Calculated properties

| formula | symmetry | system | functional | result | observed |
|---|---|---|---|---|---|
| Rh7Pt2 | P-31m | - | rev-vdW-DF2 | density 14.46 g/cm³; energy above competing phases 8 meV/atom; states at Fermi level 1.58 per eV per atom | - |
| SrMgIn3 | I-4m2 | - | r²SCAN | phonon-limited resistivity at 300 K 19.0 μΩ cm | - |
| Nb2AlC MAX phase | - | - | r2SCAN, from the optical spectrum | plasma energy of the free electrons 4.72 eV | - |
| Zr5AlSn2 | I4/mcm | (100) surface | PBEsol | work function 4.08 eV | - |
| Pr2Rh2Cu | C2/c | (100) surface | r²SCAN | work function 2.87 eV | - |
| Tl6WO12 | R-3 | - | HSE06 | energy of formation -0.90 eV/atom | - |
| HfNb3C4 | Pm-3m | - | phonons alone in r2SCAN, at 300 K | mean free path of electrons at 300 K in r2SCAN 3.8 nm | - |
| fergusonite YTaO4 | C2/c | temperature: 300 | HSE06 | lattice thermal conductivity in its best direction at 300 K by the Boltzmann equation in HSE06 6.46 W/(m K); mean lattice thermal conductivity with one isotope of each element at 300 K by the Boltzmann equation in HSE06 5.56 W/(m K); share of the heat-carrying phonons' scattering that is by four-phonon collisions at 300 K by the Boltzmann equation in HSE06 4.7 %; free path beyond which half of the heat is carried at 300 K by the Boltzmann equation in HSE06 20.2 nm; lattice thermal conductivity along a at 300 K by the Boltzmann equation in HSE06 6.45 W/(m K); lattice thermal conductivity along b at 300 K by the Boltzmann equation in HSE06 4.19 W/(m K) | - |
| Ni5Ge | Cmmm | - | r2SCAN, from the Fermi surface | mean plasma frequency 4.39 eV | - |
| RbCuO2 | Cmcm | - | r2SCAN+U | volume 19.4 Å³/atom | volume = 19.50 Å³/atom (diffraction) |
| Y2Co3Ge5 | Ibam | - | r²SCAN | bulk modulus 123 GPa | - |
| TiTaAl6 | P4/mmm | - | r²SCAN | shear modulus 109 GPa; Young's modulus 254 GPa | - |
| I-Cu2WS4 | - | - | full matrix elements in PBEsol, on HSE06's bands | electron mobility from full matrix elements 47 cm²/(V s) | - |
| KTaWO6 | Ima2 | - | HSE06 | calculated least direct gap 4.98 eV; calculated band gap with spin-orbit coupling 4.72 eV | - |
| Rb2SnAs2 | Ibam | - | evGW0 from r2SCAN | least direct gap by evGW0 2.32 eV | - |
| ordered Cd0.2Zn0.8S | I-4 | - | G0W0 from r2SCAN, before the exciton | calculated band gap by G0W0, before the exciton 3.33 eV | - |